Calculated properties

DFT (r2SCAN) gives orthorhombic Sr₄CaSi₂ (Pnma) a heat of formation of -0.37 eV/atom.

r²SCAN+U predicts that tetragonal indium oxide (P4̄m2) has a heat of formation of -1.55 eV/atom. As measured, In2O3 (Ia-3) has a formation enthalpy of -925.8 kJ/mol, or -1.919 eV/atom (298 K, Kubaschewski thermochemical tables).

G₀W₀@r²SCAN, before the exciton predicts that RbB2F7 (C2) has a calculated G₀W₀ quasiparticle gap (excitonic effects neglected) of 13.40 eV.

r²SCAN+rVV10 gives NiP2Se7 (C2/m) a maximum on-site magnetic moment of 1.30 μ_B, a μ_0M_s of 0.00 T and an E(lowest non-FM order) − E(FM) of -10 meV per magnetic atom.

DFT (PBEsol) gives the (11-26) surface of La2Ru3Ge (R-3m) a work function Φ of 3.27 eV.

r²SCAN+rVV10 predicts that trigonal NiGa₂Sb₃ (P3m1) has a heat of formation of -0.02 eV/atom.

r²SCAN+rVV10 predicts that tetragonal WRh₃As₅ (P4̄c2) has a heat of formation of -0.24 eV/atom.

DFT (r2SCAN) predicts that trigonal YAl₃N₄ (P3m1) has a net magnetization of 0.00 μ_B/atom.

r²SCAN+rVV10 predicts that orthorhombic HfGeAs₂ (Cmcm) has a cell volume per atom of 20.0 Å³/atom.

DFT (r2SCAN) gives Cu3ZnO4 (P42/mmc) a maximum on-site magnetic moment of 0.60 μ_B, a μ_0M_s of 0.00 T and an E(lowest non-FM order) − E(FM) of -32 meV per magnetic atom.

DFT (r2SCAN) predicts that tetragonal MoPd₅Te (P4/mmm) has a cell volume per atom of 17.3 Å³/atom.

DFT (r2SCAN) gives NbGe5 (I4/mcm) a calculated VBM–CBM gap of 0.00 eV.

r²SCAN+rVV10 gives MgAgBi (Pnma) a heat of formation of -0.10 eV/atom.

r²SCAN+rVV10 gives C3Sb4 (P321) a cell volume per atom of 22.9 Å³/atom.

DFT (r2SCAN) gives monoclinic Sr₃Mo₂Al₃ (Pm) (remark: the magnetic order is undecided) a maximum on-site magnetic moment of 0.05 μ_B, a μ_0M_s of 0.00 T and a magnitude of the spin polarization at the Fermi level of 3 %.

DFT (r2SCAN) predicts that orthorhombic Ti₃CoC₄ (Cmmm) has a bulk modulus K of 268 GPa.

DFT (r2SCAN) predicts that orthorhombic BaY₃Si₂ (Pbcm) (remark: the magnetic order is undecided) has a net magnetization of 0.00 μ_B/atom.

DFT (r2SCAN) gives trigonal HfMn₂C₂ (P3̄m1) a maximum on-site magnetic moment of 1.83 μ_B, a μ_0M_s of 0.00 T, a magnitude of the spin polarization at the Fermi level of 0.00 % and an E(lowest non-FM order) − E(FM) of -42 meV per magnetic atom.

r²SCAN+U predicts that tetragonal iron phosphate (P4̄2c) has a net magnetization of 0.00 μ_B/atom.

DFT (r2SCAN) predicts that hexagonal Pd₆Cu₇ (P6₃/mmc) has a G-modulus of 56 GPa and a Young's modulus of 151 GPa.

r²SCAN+U predicts that cubic Cu₃Re₄O₁₂ (Im3̄) has a heat of formation of -1.44 eV/atom.

r²SCAN+U predicts that rhombohedral CaMnFe₄O₈ (R3m) has an energy gain ΔE of the lowest spin order identified, collinear or noncollinear, vs. the candidate's own order of 0.0 meV per magnetic atom, an energy lowering due to spin noncollinearity with the structure frozen of 0.0 meV per magnetic atom, an energy gain of noncollinear order over the lowest collinear state of 0.0 meV per magnetic atom, an E(lowest coplanar or collinear) − E(noncoplanar) of 0.0 meV per magnetic atom, a stabilisation of the most favourable collinear or non-collinear magnetic structure with respect to FM of 132 meV per magnetic atom and a magnetization allowing for noncollinear spins of 0.00 T.

DFT (r2SCAN) gives monoclinic KAl₂SbO₆ (P2/m) a density of 3.86 g/cm³, a decomposition energy ΔE_d (compound minus competing phases) of 66 meV atom⁻¹ and an E_coh of 5.24 eV/atom.

DFT (PBEsol) gives the (010) face of orthorhombic VSn₂ (Fddd) an E_surf of 1.21 J m-2.

DFT (r2SCAN) gives TiNb2Fe4Sn (P4/mmm) a density of 8.06 g/cm³, a decomposition energy ΔE_d (compound minus competing phases) of 130 meV atom⁻¹, an E_coh of 4.97 eV/atom and a density of states at the Fermi level of 0.46 per eV per atom.

DFT (r2SCAN) gives BaOsO3 (P63/mmc) a cell volume per atom of 13.7 Å³/atom.

r²SCAN+rVV10 gives orthorhombic Y₃CuAs₂O₂ (Pnma) a density of 5.85 g/cm³, a decomposition energy ΔE_d (compound minus competing phases) of 36 meV atom⁻¹ and an E_coh of 5.99 eV/atom.

DFT (r2SCAN) gives tetragonal MoCo₂Pt (I4̄m2) a density of 13.01 g/cm³, a decomposition energy ΔE_d (compound minus competing phases) of 116 meV atom⁻¹, an E_coh of 5.25 eV/atom and a density of states at the Fermi level of 0.52 per eV per atom.

r²SCAN+rVV10 gives the (211) face of cubic iron ditelluride (Pa3̄) an E_surf of 0.56 J m-2.

PBEsol+DMFT at 600 K with a fixed double counting, paramagnetic gives FeAu2 (I4/mmm) an E_g (DMFT, paramagnetic) of 0.0 eV, a maximum instantaneous local moment along a single axis (DMFT) of 2.84 μ_B and a max. long-lived local moment m_z (DMFT, PM phase) of 2.71 μ_B.

DFT (r2SCAN) predicts that the (010) face of orthorhombic CrRu₆Ga₄Al (Immm) has an E_surf of 1.90 J m-2.

DFT (r2SCAN) predicts that monoclinic phosphorus oxynitride (C2) has a heat of formation of -1.06 eV/atom. Measurements on PON (alloy, I-42d) find a formation enthalpy of -371.7 kJ/mol (298 K, high-temperature solution calorimetry in sodium molybdate melt).